DFT-PBEsol run on Ba2ZrPbO6 (space group P4/mmm), +2.4% biaxial strain in the (001) plane (remark: without LO-TO splitting) finished: top zone-centre optical mode = 717 cm-1
DFT (r2SCAN) run on HfTi2NiSi4 (space group Pm), +0.75% biaxial strain in the (100) plane finished: distance from Ti to its farthest first-shell neighbor = 2.754 Å, εzz (z normal to the (100) plane) = -0.573 %
DFT (r2SCAN) run on AuIn4 (space group Ccce) finished: distance from Au to its farthest first-shell neighbor = 2.860 Å
DFT (r2SCAN) run on MoPt2-type VPt2 (space group Immm) finished: V/N = 14.4 Å^3/atom; vs experiment: volume = 14.39 Å³/atom (diffraction)
hybrid DFT (HSE06) run on ScBiAl2O6 (space group R3) finished: calculated direct band gap = 4.307 eV
SCAN run on SnSi2GeO8 (space group P2) finished: calculated band gap Eg = 3.55 eV
PET-OMat-S (machine-learned potential) run on Cd6S3Se2Te (space group Cm), -1.5% uniaxial strain along [001] finished: strain energy per atom = 0.797 meV atom⁻¹, uniaxial stress (+ tensile, − compressive) = -0.578 GPa
HSE06@PBE run on PbSiC2 (space group R3m) finished: calculated direct band gap = 1.447 eV
DFT-PBEsol run on B4Sb3P (space group P-43m) finished: formation energy per atom = 0.26 eV atom⁻¹
hybrid DFT (HSE06) run on villiaumite (NaF) finished: calculated band gap Eg = 8.91 eV; vs experiment: band gap = 11.5 eV
DFT-PBEsol run on Pr2NiTiO6 (space group Fm-3m) (remark: doubtful) finished: spin polarisation in the vicinity of the Fermi level = 82.61 %
DFT-PBEsol run on ordered InP0.25As0.75 (space group R3m), +3% biaxial strain in the (0001) plane finished: V/N = 28.7 Å^3/atom
DFT-PBE run on fluorite CaF2 finished: electron effective mass m* = 0.55 m_0
SevenNet-l3i5 (machine-learned potential) run on W3ZrSi5 (space group Cm) finished: formation energy per atom = -0.31 eV atom⁻¹
PBE+D3(BJ) run on HfCl4 (space group P2/c), -3% uniaxial strain along [001], other dimensions held (remark: doubtful) finished: directionally averaged hole effective mass (harmonic mean) = 1.570 m_0
DFT-PBE run on CrTi2TaC4 (space group Cmmm) finished: a-axis length = 6.080 Å, unit cell dimension b = 8.634 Å, unit cell dimension c = 3.073 Å, mass per unit volume = 7.756 g/cm3, mean nearest-neighbor separation = 2.142 Å, minimum first-shell distance around Cr = 2.124 Å